First-principles data

tetragonal NaZnSb (#129), under 3 GPa | PBEsol | volume per atom: 22.1 Å³/atom [measured: NaZnSb (P4/nmm) at ambient pressure: volume 24.61 Å³/atom (diffraction)]
CsCl-type SbIn (Pm-3m) | PBEsol | volume per atom: 25.9 Å³/atom [measured: SbIn (F-43m): volume 34.12 Å³/atom (diffraction)]
2H-SiC, (0001) in-plane biaxial strain of +1% | SevenNet-l3i5 (machine-learned potential) | volume per atom: 10.7 Å³/atom [measured: unstrained SiC (P63mc): volume 10.34 Å³/atom (diffraction)]
BN (F-43m) | PET-OMat-S+D3(BJ) (machine-learned potential) | volume per atom: 5.9 Å³/atom [measured: volume 5.91 Å³/atom (diffraction)]
L12 TiPd3 (Pm-3m) | PBEsol | volume per atom: 14.4 Å³/atom [measured: volume 13.94 Å³/atom (diffraction)]
rock-salt TiC (#225), under uniaxial strain of -1% in the [111] direction | PET-MAD-S 1.6 (machine-learned potential) | volume per atom: 10.2 Å³/atom [measured: unstrained TiC (Fm-3m): volume 10.13 Å³/atom (diffraction)]
Mg3Sb2 (C2/m) | PET-OMAD-S (machine-learned potential) | volume per atom: 25.7 Å³/atom [measured: Mg3Sb2 (P-3m1): volume 26.18 Å³/atom (diffraction)]
Nb3MoN4 (P-6m2) | AM05 | volume per atom: 10.3 Å³/atom